Calculated properties

With DFT-r2SCAN, we obtain for Mn3Cu3Ge2 (P-6m2) a shear modulus of 50 GPa and a Young's modulus of 127 GPa.
With r²SCAN+U, we obtain for garnet-type Mn3Cr2Ge3O12 a net moment of 1.05 μB/atom. In experiments on Mn3Cr2Ge3O12 (Ia-3d), the saturation moment per atom is 0.51 μB (garnet, extrapolated to 0 K; not saturated at 60 kOe).
With r²SCAN+rVV10, we obtain for PtMoS4 (P312) a density of 5.98 g/cm³, an energy above competing phases of 25 meV/atom and a cohesive energy of 4.76 eV/atom.
With DFT-r2SCAN, we obtain for Mn2Ru3Sn (P-3m1, No. 164) a bulk modulus of 202 GPa.
With r²SCAN+U, we obtain for MnTi2O6 (I41md, No. 109) (remark: not an altermagnet) a spin polarisation of a current along its best direction of 0.00 %, a largest altermagnetic splitting of 0.00 eV and a mean altermagnetic splitting of 0.000 eV.
With r²SCAN+rVV10, we obtain for Zr3Se5 (P-1, No. 2) (no spin) an energy of formation of -1.57 eV/atom.
With DFT-r2SCAN, we obtain for Mn3Al2B (P4132) a bulk modulus of 86 GPa.
Calculations on ScGeIF5 (Cm, No. 8) (start: HSE06) with GW (G0W0@HSE06) yield a theoretical band gap of 5.02 eV.
With DFT-r2SCAN, we obtain for LiMnP (Pbam) a density of 3.15 g/cm³, an energy above competing phases of 34 meV/atom and a cohesive energy of 3.47 eV/atom. Measurements on LiMnP (LiMnP type, P4/nmm) find a density of 3.05 g/cm³ (measured density).
Calculations on Rh(BF4)F2 (P21/m, No. 11) with DFT-r2SCAN yield an energy of formation of -2.35 eV/atom.
With DFT-r2SCAN, we obtain for Cu7O4(AsO4)F4 (Fdd2, No. 43) (remark: the magnetic order is undecided) a net moment of 0.00 μB/atom.
Calculations on CuCdO2 (Pmma, No. 51) with r²SCAN+U yield an energy of formation of -1.01 eV/atom.
Calculations on MnCo2B2 (P-3m1, No. 164) with DFT-r2SCAN yield a shear modulus of 102 GPa and a Young's modulus of 259 GPa.
Calculations on the ZrMo3N(0 0 1) surface (P4/mmm, No. 123) with DFT-r2SCAN yield a surface energy of 2.03 J/m2.
Calculations on V4O4(PO4)F (P4/n) with r²SCAN+U yield a volume of 12.1 Å³/atom.
With r²SCAN+U, we obtain for Cu2ThO4 (I41/a, No. 88) a largest atomic moment of 0.65 μB, a magnetisation of 0.00 T and a lead of parallel spins over the best other order of -8 meV per magnetic atom.
Calculations on As2Se3 (R-3m, No. 166) with r²SCAN+rVV10 yield a volume of 23.1 Å³/atom. Experiment gives As2Se3 (P21/c) a volume of 25.62 Å³/atom (diffraction).
Calculations on TaMoMn4 (F-43m, No. 216) with DFT-r2SCAN yield a largest atomic moment of 2.90 μB, a magnetisation of 0.00 T, a size of the spin polarisation at Fermi level of 0.00 % and a lead of parallel spins over the best other order of -110 meV per magnetic atom.
With r²SCANh, we obtain for CrNb9O7 (P4/mmm) a theoretical band gap of 0.00 eV.
Calculations on VMo (Pm-3m) with DFT-PBEsol yield a density of 8.71 g/cm³, an energy above competing phases of -1 meV/atom and a states at Fermi level of 0.61 per eV per atom.
Calculations on AuCr2SbO4 (P3, No. 143) with r²SCAN+U+rVV10 yield a density of 7.43 g/cm³, an energy above competing phases of 56 meV/atom and a states at Fermi level of 0.09 per eV per atom.
With r²SCAN+rVV10, we obtain for the K3SbSe4(11-20) surface (R3c, No. 161) an ionization energy of 4.21 eV.
With DFT-r2SCAN, we obtain for the Mo3Cr(0 0 1) surface (P4/nmm, No. 129) a surface energy of 2.40 J/m2.
With DFT-r2SCAN, we obtain for the (11-20) surface of UTi (P6/mmm) a work function of 3.84 eV.